First-principles data

r2SCAN+rVV10 predicts that Zn2AlSbTe2 (Imm2) has a volume of 28.5 Å³ per atom.

r2SCAN+rVV10 predicts that TlCuSe (Pnma) has a volume of 22.9 Å³ per atom.

r²SCAN gives PrReOsB2 (F222) a volume of 15.4 Å³ per atom.

r2SCAN+rVV10 predicts that rock-salt InSb (Fm-3m) has a volume of 27.7 Å³ per atom. Experiment gives InSb (F-43m) a volume of 33.85 Å³/atom (diffraction).

r2SCAN+rVV10 predicts that Hg3(BO3)F (R3m) has a volume of 13.6 Å³ per atom.

r2SCAN+rVV10 predicts that Ba2ZrSe4 (I4/mmm) has a volume of 31.2 Å³ per atom.

r²SCAN predicts that NiPtP4 (P2_1/c) has a volume of 14.6 Å³ per atom.

r²SCAN predicts that Zr2TiZn (P4/mmm) (non-spin-polarized) has a volume of 19.5 Å³ per atom.

r²SCAN predicts that VS3 (P2_1/m) has a volume of 18.5 Å³ per atom.

HSE gives CaBe2N2 (P-3m1) a volume of 9.0 Å³ per atom. Experimentally, CaBe2N2 (I4/mcm) has a volume of 10.64 Å³/atom (diffraction).

r²SCAN gives clinopyroxene ZnSiO3 a volume of 11.1 Å³ per atom. Experimentally, ZnSiO3 (C2/c) has a volume of 11.05 Å³/atom (diffraction).

HSE predicts that Ba2CdWO6 (R-3) has a volume of 14.6 Å³ per atom.

vdW-DF3-opt2 gives monoclinic NbTe2 (C2/m) a volume of 26.0 Å³ per atom. Experimentally, NbTe2 (C2/m) has a volume of 26.20 Å³/atom (diffraction).

r²SCAN gives BaBC3N3 (R-3c) a volume of 15.6 Å³ per atom.

r2SCAN+rVV10 predicts that Zn2GeSiN4 (Pc) has a volume of 10.7 Å³ per atom.

r²SCAN predicts that SrNiPbSn (Cmcm) has a volume of 25.3 Å³ per atom.

r2SCAN+rVV10 gives SnH2B2O5 (Cm) a volume of 9.4 Å³ per atom.

r²SCAN predicts that K2PbF6 (P-3m1) has a volume of 15.9 Å³ per atom.

r²SCAN gives KAsSe2 (Ama2) a volume of 34.9 Å³ per atom. Experimentally, KAsSe2 (P1) has a volume of 30.79 Å³/atom (diffraction).

r²SCAN gives YHg3 (Pm-3m) a volume of 23.9 Å³ per atom. In the lab, YHg3 (P63/mmc) shows a volume of 22.56 Å³/atom (diffraction).

r²SCAN predicts that ZrNbC2 (R-3m) has a volume of 12.1 Å³ per atom.

r2SCAN+rVV10 predicts that NaCuZrTe3 (Cmcm) has a volume of 26.5 Å³ per atom.

r2SCAN+rVV10 gives PbHfCl6 (P-31c) a volume of 27.9 Å³ per atom.

r²SCAN gives RbLiCoH5 (Pmmm) a volume of 12.9 Å³ per atom.

r2SCAN+rVV10 predicts that K3PtGe4 (Pmmn) has a volume of 28.7 Å³ per atom.

r²SCAN predicts that BN (P-6m2) has a volume of 10.2 Å³ per atom. When BN (F-43m) is measured, the volume is 5.91 Å³/atom (diffraction).

r²SCAN predicts that HfZrN2Se (P-6m2) has a volume of 15.1 Å³ per atom.

r2SCAN+rVV10 predicts that CsAu2PS4 (C2) has a volume of 25.5 Å³ per atom.

DFT-LDA gives SnO2 (P2/m) a volume of 12.6 Å³ per atom. As measured, SnO2 (P42/mnm) has a volume of 11.92 Å³/atom (diffraction).

r²SCAN predicts that Pd4Cu3In (P4/nmm) has a volume of 14.2 Å³ per atom.

r2SCAN+rVV10 predicts that Zr3N2I4 (P3m1) has a volume of 24.2 Å³ per atom.

r2SCAN+rVV10 predicts that TiO(OH)2 (Amm2) has a volume of 8.5 Å³ per atom.